Computed values

Compound & Symmetry & System & Method & V/N [Å³ per atom] & measured \\
\hline
MnNi & #38 & - & optB88-vdW & 11.2 & MnNi (P4/mmm): volume = 11.89 Å³/atom (diffraction) \\
InGaP$_{2}$ & #156 & - & LDA & 22.3 & - \\
orthorhombic Ti$_{3}$Sn & - & +1% biaxial strain in the (010) plane & GGA-PBE & 18.1 & - \\
tantalum monoarsenide (TaAs) & #109 & -2.25% biaxial strain in the (001) plane & r²SCAN & 17.0 & - \\